Calculated properties

* CaRa2Cl6 (Immm, No. 71): r²SCAN high-frequency dielectric constant 2.83
* ThPb2Ge2O8 (R-3m, No. 166): r²SCAN high-frequency dielectric constant 4.82
* CaCu2O2 (I41/amd): a calculation of effective masses (r2SCAN on HSE06's structure, without spin-orbit coupling) mh* along the lightest direction 1.34 m0, hole effective mass in the heaviest direction 4.52 m0, energy separation to the next band at the valence band maximum 0.00 eV, closest approach in energy of the next band to the lowest conduction band in the vicinity of the CBM 0.23 eV, smallest energy separation to the next band among states near the valence band maximum 0.00 eV
* Sr3Sn2GeTe6 (Pm): rev-vdW-DF2 net magnetic moment μ 0.00 μB per atom
* Be3As2 (P42/nmc), temperature: 300: Boltzmann equation in PET-MAD, on a structure that the potential relaxed and DFT didn't relative coherence contribution to the lattice thermal conductivity at 300 K (BTE, machine-learned potential) 3 %, fractional four-phonon scattering rate Γ4/Γ_tot of heat-carrying phonons at 300 K from the Boltzmann transport equation (BTE) using an ML interatomic potential 9 %, phonon mean-free-path at a normalised accumulated thermal conductivity of 0.5 at 300 K (Peierls–Boltzmann equation, ML interatomic potential) 21.6 nm
* Ruddlesden–Popper Ta2SrLi2O7 (I4/mmm, No. 139): HSE06 net magnetic moment μ 0.00 μB per atom
* LiPSe2 (Cc, No. 9): r²SCAN hole effective mass in the heaviest direction 1.10 m0, energy separation to the next band at the valence band maximum 0.39 eV, closest approach in energy of the next band to the lowest conduction band in the vicinity of the CBM 1.63 eV, smallest energy separation to the next band among states near the valence band maximum 0.21 eV, averaged effective mass of the heavier carrier type (electron or hole) 0.82 m0
* Zn2Au4Na (I4/mmm, No. 139): GGA-PBE mean atomic volume 18.3 Å³/atom
* SrLiN (P42/mmc, No. 131): optB86b-vdW mean atomic volume 17.9 Å³/atom
* MgNiSb (Pnma): r2SCAN, from the optical spectrum ωp,intra 3.98 eV
* tetragonal bismuthyl chloride, start: r²SCAN: GW (G0W0@r2SCAN) calculated VBM–CBM gap 4.03 eV; vs lab value: band gap = 3.29 eV (powder, optical absorption edge)
* NbNaTeS (P63mc, No. 186): r²SCAN mean atomic volume 21.5 Å³/atom
* MnLiSb (R-3m, No. 166): r²SCAN heat of formation -0.48 eV/atom
* Ba2Sr3Zn7 (P-62m): r2SCAN, for the best-conducting or the mean polarisation lowest plasmon energy ħω_p (highest-conductivity or averaged polarization) 9.40 eV
* tetragonal calcium wolframate: HSE06 calculated Eg (direct) 5.71 eV
* NaCu4P2 (P42/mnm): PBEsol, Reuss's bound at 300 K BR (300 K, PBEsol) 106.7 GPa